* Hf2Zr2O (space group P-3m1): r2SCAN mass density 9.87 g/cc, E_hull (compound itself excluded from the hull) 106 meV/atom, atomization energy per atom 6.50 eV/atom, DOS at the Fermi level 0.72 per eV per atom
* Na5Gd4Si4O16F (space group I-4): r2SCAN ΔH_f -3.15 eV/atom
* β-HfMo2O8: r2SCAN high-frequency dielectric constant ε_∞ (r2SCAN) 4.47
* olivine-type Cd2GeO4 (space group Pnma): r²SCAN+rVV10 average volume per atom 13.6 Å³/atom [experiment: volume 13.54 Å³/atom (diffraction)]